Computed values

Formula & Symmetry & System & Method & Remark & Result & experimental value \\
\hline
TaRuCu$_2$ & I4/mmm & Mo$_{\mathrm{Ru}}$ defect, 1 in 9 & DFT (PBEsol) & - & substitution energy E$_{sub}$ 1.17 eV & - \\
HfTi7Zn4N4 & C2/m & close pair & DFT (PBEsol) & - & DOS near E$_F$ (about ±0.4 eV) 0.529 states/eV per atom; energy change ΔE on forming the pair from isolated defects -0.042 eV & - \\
TaNbC$_2$(001) slab & I4$_1$/amd & 11.1 Å film & PBEsol+SOC & - & workfunction 3.78 eV & - \\
BaMoFeP$_2$(100) slab & I$\bar{4}$m2 & 7.7 Å film & DFT (PBEsol) & - & specific surface energy 1.49 J/m^2 & - \\
SnSi$_3$C & R3m & - & DFT (r2SCAN) & - & DOS near E$_F$ (about ±0.2 eV) 0.124 states/eV per atom & - \\
LiNiSO$_4$F & P$\bar{1}$ & neutral V$_{\mathrm{S}}$ defect, 32-atom cell, from the pure elements & DFT (PBEsol) & - & E$_{form}$ 8.86 eV & - \\
TiAl$_5$(100) slab & Cmmm & 7.9 Å film & BEEF-vdW & doubtful: it includes the strain energy of another functional's geometry & specific surface energy 1.41 J/m^2 & - \\
Sn$_3$O$_4$ & Pbam & - & mBJ & - & optical transition energy (median) 5.944 eV & - \\
beta-As$_2$Te$_3$ & - & nanosheet, 3 layers & HSE06+D3 & - & cleaving energy 0.30 J/m^2 & - \\
SrMgHfPt2 & I-4m2 & Co substituting for Pt, 1 in 10 & DFT (r2SCAN) & - & lattice parameter a 4.363 Å; lattice parameter c 11.65 Å; avg. dopant–NN distance (5 neighbors) 2.594 Å; change in cell volume per atom -1.343 % & - \\
ZrV$_4$Ru$_5$ & P4/mmm & neutral Vac$_{\mathrm{Zr}}$ defect, 40-atom cell & r2SCAN+rVV10 & - & DOS near E$_F$ (about ±0.4 eV) 1.131 states/eV per atom & - \\
MgBi4O8 & P-1 & neutral Bi vacancy (site 1 of 3), 26-atom cell, from the pure elements & PET-OMat-S (machine-learned potential) & - & E$_{form}$ 5.63 eV & - \\
Ga$_4$Se$_3$S & Pmc2$_1$ & nanosheet, 1 layer & r2SCAN-L & doubtful & E$_{vac}$ − E$_{VBM}$ 6.00 eV & - \\
Ir$_4$YBiO$_{12}$ & C2/m & - & hybrid DFT (HSE06) & doubtful: the cell isn't fully relaxed & magnetic moment 0.33 Bohr magnetons per atom & - \\
VSe$_2$ & P6$_3$/mmc & neutral Vac$_{\mathrm{Se}}$ defect (site 2 of 2), 36-atom cell, V-rich & r2SCAN+D3(BJ) & doubtful: the cells may differ in a second way, such as a distortion that only some of them made, so their differences needn't come from the stated change & E$_{form}$ -0.07 eV & - \\
MgScZr2 & P4mm & - & DFT-LDA & doubtful: it includes the strain energy of another functional's geometry & formation energy from the elements 0.01 eV/atom & - \\
InAu$_2$Sb(110) slab & P4/mmm & 5.6 Å film & DFT (PBEsol) & - & calculated bandgap energy 0.00 eV & - \\
Zn3Se2Te & P3m1 & As substituting for Se (site 1 of 4), 1 in 16 & DFT (r2SCAN) & - & lattice parameter a 4.096 Å; lattice parameter c 20.33 Å; avg. dopant–NN distance (4 neighbors) 2.405 Å; change in cell volume per atom -0.225 % & - \\
MgLaZn & P31m & Ga substituting for Zn (next to 6 La and 3 Mg), 1 in 9 & MS0 & - & DOS near E$_F$ (about ±0.4 eV) 0.803 states/eV per atom & - \\
LaRhAsO(100) slab & P4/nmm & 8.2 Å film & mBEEF & - & calculated bandgap energy 0.00 eV & - \\
AgHg$_2$AlS$_4$(100) slab & I$\bar{4}$2m & 11.5 Å film & DFT (PBEsol) & - & electron affinity 5.02 eV & - \\
NaTaO$_3$ & R3c & - & SCAN & - & volume 11.8 Å³/atom & NaTaO3 (Pnma): volume = 12.54 Å³/atom (diffraction) \\
HgZnC$_4$N$_4$S$_4$ & P1 & Te$_{\mathrm{S}}$ defect, 1 in 8 & vdW-DF3-opt1 & doubtful: it relaxed to a cell whose proportions differ from the given one's by over 8% & substitution energy E$_{sub}$ 1.00 eV & - \\
Sn3Si5Ge8 & R3m & neutral Ge vacancy (site 8 of 8), 48-atom cell & DFT (r2SCAN) & - & DOS near E$_F$ (about ±0.4 eV) 0.132 states/eV per atom & - \\